Simulation summary

When a CsSrSbBr6(11-20) slab (P312, no. 149) (15.2 Å thick layer) is calculated with LDA (remark: doubtful: the cells may differ in a second way, such as a distortion that only some of them made, so their differences needn't come from the stated change), the calculated band gap is 2.63 eV. We ran HSE12s on a RuRhAlSi(110) slab (F-43m, no. 216) (6.2 Å thick layer) and found that its E_vac − EF is 4.76 eV. We ran HSE06 on ZrCoSiGe (R3m, no. 160) and found that its density of states N(E) averaged over approximately EF ± 0.4 eV is 0.405 states/eV per atom. We ran HSE06 on the (11-20) surface of ScAgGe (P-6m2) (4.3 Å film) and found that its E_vac − EF is 4.08 eV. We ran LDA on a neutral Ga vacancy in InGaAl2N4 (P-42c) (32-atom cell, from the pure elements) (remark: doubtful: it includes the strain energy of another functional's geometry) and found that its defect formation energy is 7.49 eV. When a Ge_Sb center in Zr5Ga2Sb (Fmmm, no. 69) (1/4 substitution) is calculated with LDA, the density of states N(E) averaged over approximately EF ± 0.4 eV is 1.159 states/eV per atom. When GaAl2PAs2 (C2/m, no. 12) is calculated with MS0, the density of states N(E) averaged over approximately EF ± 0.4 eV is 0.363 states/eV per atom. We ran PET-OMat-S (machine-learned potential) on a neutral Rb vacancy in RbKMg2Bi2 (P4mm) (24-atom cell, from the pure elements) and found that its defect formation energy is 1.33 eV. We ran WC on a Ga_Au center in Au12Ge (Im-3, no. 204) (1/24 substitution) and found that its density of states N(E) averaged over approximately EF ± 0.4 eV is 0.320 states/eV per atom. We ran r²SCAN on a neutral V_Ni center (next to 3 P) in La2Ni2AsP (P-6m2, no. 187) (calculated in a cell of 24 atoms) and found that its density of states N(E) averaged over approximately EF ± 0.4 eV is 0.482 states/eV per atom. We ran PET-OMAD-S (machine-learned potential) on ZrTa3Ga2 (Fmm2, no. 42) and found that its mean atomic volume is 17.2 Å³/atom. When an YMnFeGe2(100) slab (I-4m2, no. 119) (3.9 Å thick layer) is calculated with r²SCAN, the average nearest-neighbor distance is 2.499 Å, the slab thickness between the outermost nuclei is 2.918 Å and the shortest interatomic distance is 2.345 Å. We ran r²SCAN on a neutral Ni-on-Se antisite (next to 2 Ni and 2 Pd) in Pd2NiSe4 (Imma) (28-atom cell) and found that its density of states N(E) averaged over approximately EF ± 0.4 eV is 0.516 states/eV per atom. We ran WC on the (11-20) surface of YTlSeTe (P-6m2) (10.5 Å film) and found that its ionization potential is 4.35 eV. We ran PBEsol on SrIrNiSb2 (P4/nmm, no. 129) and found that its mean atomic volume is 21.2 Å³/atom. When a GdPdTl(10-10) slab (P-62m, no. 189) (6.7 Å thick layer) is calculated with HSE06, the calculated band gap is 0.00 eV. We ran HSE06 on Zr3Ti2NbSn2Pb (Amm2, no. 38) and found that its enthalpy of formation is -0.37 eV/atom. We ran PBEsol on a Pb_Zr center (site 2 of 2) in Zr3SiO (Cmcm, no. 63) (5.56% Pb doping) and found that its density of states N(E) averaged over approximately EF ± 0.4 eV is 0.475 states/eV per atom. When a Ba2CaCu2ZnO6(101) slab (P4/mmm, no. 123) (7.3 Å thick layer) is calculated with HSE06, the calculated band gap is 0.00 eV. We ran LDA on a nanosheet of SnCl2 (C2/m, no. 12) (2L) (remark: doubtful: the cells may differ in a second way, such as a distortion that only some of them made, so their differences needn't come from the stated change) and found that its ionization potential is 6.35 eV. Experimentally, SnCl2 (Pnma) has an ionisation energy of 6.6 eV (film, UPS). We ran vdW-DF on YIrZn (Cmcm, no. 63) and found that its density of states N(E) averaged over approximately EF ± 0.4 eV is 0.477 states/eV per atom. When W substituting for Sc (6-fold site) in Sc2Ir (Fd-3m) (1 in 16) is calculated with HISS, the density of states N(E) averaged over approximately EF ± 0.4 eV is 0.619 states/eV per atom. When Te substituting for Cu in SrCu2O2 (I41/amd) (1 in 12) is calculated with r²SCAN, the c is 9.539 Å, the avg. dopant–NN distance (2 neighbors) is 2.231 Å and the atomic volume change ΔΩ/Ω0 is 6.348 %. When Tl2LiAgI2Cl2 (Pmm2, no. 25) is calculated with HSE06, the calculated band gap is 2.79 eV. We ran vdW-DF3-opt1 on Au2Ag3 (I4/mmm, no. 139) and found that its density of states N(E) averaged over approximately EF ± 0.4 eV is 0.250 states/eV per atom. When an In3AsS3(010) slab (Cm, no. 8) (10.1 Å thick layer) is calculated with r²SCAN, the calculated minimum direct energy gap is 1.511 eV. When Sn substituting for Sb (site 2 of 2) in AuSb4Te7 (P-3m1) (1 in 12) is calculated with r2SCAN+D3(BJ), the density of states N(E) averaged over approximately EF ± 0.4 eV is 0.370 states/eV per atom. We ran HSE12s on a Pb_As center (site 2 of 3) in Sr2PtCu3As4 (P-4m2, no. 115) (25% Pb doping) and found that its density of states N(E) averaged over approximately EF ± 0.4 eV is 0.281 states/eV per atom. When Mg2Sc2Ni (Fmmm, no. 69) is calculated with r²SCAN, the density of states N(E) averaged over approximately EF ± 0.4 eV is 0.595 states/eV per atom. When BiSb5Se6Te3 (Cm, no. 8) is calculated with LDA, the average electron effective mass is 0.12 m₀. We ran r²SCAN on a neutral Cu_Y center in Y2CuZnAs2O2 (P-4m2, no. 115) (calculated in a cell of 32 atoms) and found that its average outward relaxation of the first-neighbor shell around the defect is 0.022 Å and its maximum displacement of a host atom from its unrelaxed position is 0.045 Å. We ran optB88-vdW on the (10-10) surface of BaPd2Au (R-3m) (8.0 Å film) and found that its density of states N(E) averaged over approximately EF ± 0.2 eV is 0.466 states/eV per atom.